First-principles data

Task: estimate the DFT-PBEsol result for ordered PdGe0.5Si0.5 [Pmn21, No. 31] (biaxial ε∥ = -2%, (010) plane).
Answer: volume 15 Å³/atom

Q: What does MACE-MPA-0 (machine-learned potential) give for Gd3YNi4Sb4 [P-43m] (at 12 GPa)?
A: The volume is 20 Å³/atom.

Experimentally, unstrained BN (P63/mmc) has a volume of 9.04 Å³/atom (diffraction).
Task: estimate the DFT (LDA) result for h-BN [P63/mmc] (+1.5% uniaxial strain along [1-100]).
Answer: volume 9 Å³/atom

Q: What does DFT (r2SCAN) give for Al5PAs3Sb [R3m, No. 160]?
A: The volume is 24 Å³/atom.